{"compound": "La2BiO2", "space_group": "I4/mmm", "system": "Cd substituting for Bi, 1 in 5", "method": "DFT-r2SCAN", "length of lattice vector a [angstrom]": 4.113, "unit cell dimension c [angstrom]": 13.85, "average nearest-neighbor distance at the 20-coordinate dopant site [angstrom]": 3.879, "volumetric strain based on volume per atom [%]": -0.937}
{"compound": "Mg4Zn3O7", "space_group": "Imm2", "system": "N-for-O substitution (site 4 of 7), N doping level: 2.86%", "method": "DFT-r2SCAN", "length of lattice vector a [angstrom]": 3.002, "b-axis lattice constant [angstrom]": 4.220, "unit cell dimension c [angstrom]": 20.99, "average nearest-neighbor distance at the 6-coordinate dopant site [angstrom]": 2.108, "volumetric strain based on volume per atom [%]": 0.136}
{"compound": "OsAl2", "space_group": "I4/mmm", "method": "DFT-r2SCAN", "length of lattice vector a [angstrom]": 3.156, "unit cell dimension c [angstrom]": 8.303, "volumetric mass density [g/cm^3]": 9.806, "average distance from each atom to its closest neighbor [angstrom]": 2.603, "shortest interatomic distance [angstrom]": 2.603, "measured": "a = 3.162, c = 8.302 Å"}
{"compound": "FeSi2", "space_group": "P4/mmm", "system": "Re substituting for Si, 1 in 16", "method": "DFT-r2SCAN", "length of lattice vector a [angstrom]": 2.670, "unit cell dimension c [angstrom]": 5.212, "average nearest-neighbor distance at the 5-coordinate dopant site [angstrom]": 2.492, "volumetric strain based on volume per atom [%]": 1.248}